DFT results

Compound; Symmetry; System; Method; Remark; Volume [Å³/atom]; expt.
Cr₂B; No. 140; biaxial ε_∥ = +2%, (001) plane; r2SCAN+rVV10; -; 9.4; unstrained Cr2B (I4/mcm): volume = 9.67 Å³/atom (diffraction)
BC8 C; -; -; r²SCAN; -; 5.6; C (Fd-3m): volume = 5.67 Å³/atom (313 K, diffraction)
ordered ScHf₀.₅Zr₁.₅Al₃; No. 1; -; PET-MAD-S 1.6 (machine-learned potential); -; 19.1; -
As₂S₃; No. 11; -; SOGGA; -; 20.8; As2S3 (P21/c): volume = 23.38 Å³/atom (diffraction)
Zn4P6N12S; I-43m; -1.5% uniaxial strain along [111]; r²SCAN; -; 11.8; -
ZrPdSi; P-62m; -; r²SCAN; -; 16.5; -
CmPt₂; No. 227; at 12 gigapascals; r²SCAN; -; 18.0; -
Hf₃Zr₂MnGaSb₂; No. 38; AFM stacking of FM (001) layers; PBEsol; -; 20.5; -
BaLaBiZrO₆; No. 146; -; SevenNet-0 (machine-learned potential); -; 17.3; -
MoNi7; P-6m2; -; HSE12s; -; 10.9; -
Nb₂Pd₃Ag; No. 99; -; PBEsol; -; 15.8; -
Zr4IrRh3As4; P-43m; -; r²SCAN; -; 18.8; -
Ba₂AuP; No. 160; -; N12; -; 35.9; -
Hf₂TiS₅Se; No. 156; -; r2SCAN+D3(BJ); -; 21.6; -
C₃H₅N₉; No. 2; biaxial ε_∥ = -1%, (001) plane; rVV10; -; 9.6; unstrained C3H5N9 (P-1): volume = 9.92 Å³/atom (150 K, diffraction)
Mo₂MnS₂Se₄; No. 156; -; LDA; not the ground state; 18.6; -
Cs₂NiTeO₆; No. 164; -; PET-OMAD-S (machine-learned potential); -; 18.3; -
Lu₂AsBi; No. 129; -; SOGGA11; -; 31.2; -
Mn5Fe; Amm2; -; MACE-MPA-0 (machine-learned potential); -; 10.8; -
Sc₃Ti₅N₈; No. 166; -2% uniaxial strain parallel to [11̄00]; MACE-MPA-0 (machine-learned potential); -; 10.1; -
NbWCu2Al4; C222; C222 order; PET-OMAD-S (machine-learned potential); -; 14.4; -
Fe₂PtAu₃Ir₂; No. 47; biaxial ε_∥ = +1.6%, (010) plane; PBEsol; -; 15.0; -
ScGa2BN4; R3m; -; HSE06; -; 10.7; -
Sr₂Mo₂CP₂; No. 12; -; MACE-MPA-0 (machine-learned potential); -; 20.0; -
Cu3Co5; Pmm2; -; PBEsol; -; 10.7; -
CS₂; No. 64; at 4 gigapascals; r2SCAN+D3(BJ); -; 19.9; -
RuNi₃Cu₃Al; No. 160; -; PBEsol; -; 11.6; -
CoV; No. 221; -0.5% uniaxial strain parallel to [110]; LAK; -; 12.7; -
Cd2HgZnS4; Pm; -1.5% biaxial strain in the (001) plane; LDA; -; 22.7; -
TaNbO₅; No. 129; -; LDA; -; 13.6; -
NaCd2InS4; Cm; -; r²SCAN; -; 26.0; -
Ru₂B₃; No. 194; at 5 gigapascals; r²SCAN; -; 9.2; Ru2B3 (P63/mmc) at ambient pressure: volume = 9.36 Å³/atom (diffraction)